Computed values

Q: What does PBE+D3(BJ) give for a 2D sheet of BiTeI in P63mc, #186 (4L) (remark: doubtful)?
A: The E_vac − E_VBM is 4.2 eV.

Q: What does HSE06 give for ordered Sc0.5Ga0.5N (10-10) in R-3m, #166 (thickness t = 5.4 Å)?
A: The E_vac − E_VBM is 3.9 eV.

Task: estimate the LDA result for a 2D sheet of orthorhombic GeS in Pnma, #62 (2L).
Answer: E_vac − E_VBM 5.1 eV
In experiments on GeS (orthorhombic layered, Pnma), the ionisation energy is 5.74 eV (XPS).

Task: estimate the PBEsol result for M'-YTaO4 (010) (thickness t = 10.8 Å).
Answer: E_vac − E_VBM 7.6 eV

Q: What does PBEsol give for ordered In0.8Al0.2P0.6Sb0.4 (010) in Cm, #8 (thickness t = 4.3 Å)?
A: The E_vac − E_VBM is 5.3 eV.

Q: What does AM05 give for the (001) surface of YNbO4 in P2/c (7.9 Å film)?
A: The E_vac − E_VBM is 6.9 eV.

Task: estimate the HSE06@PBE result for Cd2ZnSTe2 (11-20) in P3m1, #156 (thickness t = 8.6 Å).
Answer: E_vac − E_VBM 5.9 eV

Task: estimate the HSE06 result for wurtzite InSb (10-10) (thickness t = 8.0 Å).
Answer: E_vac − E_VBM 5.0 eV
Experimentally, InSb (F-43m) has an ionisation energy of 4.77 eV.